First-principles data

| Formula | Space group | Case | Functional | Remark | Conduction-band effective mass [m_0] | lab value |
|---|---|---|---|---|---|---|
| BaSrZr₂O₆ | Pmm2 | uniaxial [001] strain of +3%, laterally clamped | DFT (PBEsol) | - | 0.61 | - |
| GaAlPAs | Pmm2 | ε_[010] = -2.4%, uniaxial | WC | - | 0.32 | - |
| ordered Ge₀.₅Si₀.₅O₂ | C2/m | at p = 6 GPa | DFT (PBEsol) | - | 0.38 | - |
| Sn3S5Se | P3m1 | -2.25% biaxial strain in the (0001) plane, other dimensions held | DFT-LDA | - | 0.29 | - |
| CsAu | Pm3̄m | ε_[111] = -0.75%, uniaxial | DFT (PBEsol) | - | 0.19 | - |
| pyrargyrite (Ag₃SbS₃) | - | at p = 0.5 GPa | PW91 | - | 0.43 | - |
| Pb₂ZrHfO₆ | Fm3̄m | - | DFT (PBEsol) | - | 0.26 | - |
| α-quartz SiO₂ | - | (0001) biaxial strain, ε = +2.4% | r2SCAN meta-GGA | - | 0.51 | SiO2 (amorphous): electron mass = 0.5 m_e (film, tunnelling effective mass, thermally grown thin oxide, Fowler-Nordheim tunnelling) |
| ordered Sc₀.₆In₀.₄N | C2/m | - | DFT (PBEsol) | doubtful: the differences between the cells may be largely numerical noise or rounding | 0.50 | - |
| rutile TiO2 | P42/mnm | - | GFN1-xTB (tight binding) | - | 1.15 | TiO2 (anatase, I41/amd): electron mass = 1 m_e (single crystal) |
| cubic SrTiO₃ | - | at p = 5 GPa | DFT (PBEsol) | - | 0.52 | SrTiO3 (Pm-3m): electron mass = 1.5 mₑ (a cyclotron mass, at a low temperature, by quantum oscillations, on electron-doped single crystals) |
| Ge2STe | Cm | -1% biaxial strain in the (100) plane | DFT (PBE) | doubtful | 0.19 | - |
| Ag₃SCl | R3 | - | r2SCAN meta-GGA | - | 0.25 | - |
| CaPbHfTiO6 | P-42c | - | PBEsol+U | doubtful | 1.26 | - |
| MgSnZn₂O₄ | P4̄2m | ε_[001] = -1.6%, uniaxial | mBJ | - | 0.64 | - |
| Pb₃ZrSn₂O₉ | P4mm | - | rev-vdW-DF2 | - | 0.36 | - |